At the GGA-PBEsol level, the omega-Ti (0001) surface (d_slab = 7.5 Å) shows a work function of 3.76 eV. In experiments on Ti (P63/mmc), the work function is 4.45 eV ((0001) face). At the GGA-PBE level, the trigonal ordered AlP₀.₂₅As₀.₅Sb₀.₂₅ (112̄0) surface (P3m1) (d_slab = 10.2 Å) shows an ionization energy of 5.00 eV. According to PW91, the orthorhombic Al₃P₂As (010) surface (Imm2) (d_slab = 11.7 Å) has an ionization energy of 5.55 eV. According to r²SCAN, epsilon-Ti₂N (P4₂/mnm) has a density of states within about 0.4 eV of the Fermi level of 0.469 states/eV per atom. At the LDA level, tetragonal PtCoGeSi (P4mm) (remark: doubtful) shows a density of states within about 0.2 eV of the Fermi level of 0.550 states/eV per atom. According to PBE+D3(BJ), an ultrathin sheet of trigonal TiS₂ (P3̄m1) (2L) has a work function of 5.81 eV. At the rev-vdW-DF2 level, a Sc substitutional on Mo in trigonal ordered W₀.₅Mo₀.₅Te₂ (P3̄m1) (Sc doping level: 16.7%) (remark: doubtful: the moment doesn't fit the electron count, so bands are partly filled on this k-mesh) shows a calculated gap between filled and empty levels of 0.000 eV. At the PET-OMat-S (machine-learned potential) level, the orthorhombic ZrAs₂ (001) surface (Pnma) (d_slab = 9.0 Å) shows a surface energy of 1.14 J/m2. According to PBEsol+D3(BJ), the rhombohedral ordered Mg₀.₄Hg₀.₂Zn₀.₄Te (112̄0) surface (R3m) (d_slab = 6.8 Å) has a surface energy of 0.59 J/m2. At the optB86b-vdW level, neutral Sn on the Ge site (next to 4 Si) in orthorhombic ordered Sn₀.₁₂₅Si₀.₃₇₅Ge₀.₅ (Pmm2) (32-site supercell) shows a calculated widest gap near the Fermi level of 0.223 eV and a calculated gap between filled and empty levels of 0.223 eV. According to r²SCAN, a neutral Nb monovacancy in trigonal NbMoC₂ (P3̄m1) (36-site supercell) has a mean outward shift of the defect site's first shell of neighbours of 0.110 Å and a largest shift of a host atom of 0.169 Å. At the WC level, the (11-20) surface of delta-WN (P-6m2) (11.5 Å film) shows a density of states within about 0.2 eV of the Fermi level of 0.500 states/eV per atom. At the GGA-PBEsol level, the tetragonal Na₂CdSnTe₄ (100) surface (I4̄2m) (d_slab = 8.2 Å) shows a surface energy of 0.18 J/m2. According to LDA, MoTe2 (P21/m) (remark: doubtful: it includes the strain energy of another functional's geometry) has a formation energy of -0.22 eV/atom. In experiments on MoTe2 (P21/m), the formation enthalpy is -84 kJ/mol (powder, 298.15 K, quoted from O'Hare and Hope). At the PBE0@PBE level, the B1 AlN (001) surface (d_slab = 6.1 Å) shows an ionization energy of 6.08 eV. As measured, AlN (P63mc) has an ionisation energy of 9.5 eV (air-exposed epitaxial film, unchanged after sputter and anneal, synchrotron ARUPS). At the SevenNet-l3i5 (machine-learned potential) level, the monoclinic ordered Zr₀.₅Ti₀.₅O₂ (001) surface (P2/c) (d_slab = 12.7 Å) shows a surface energy of 0.93 J/m2.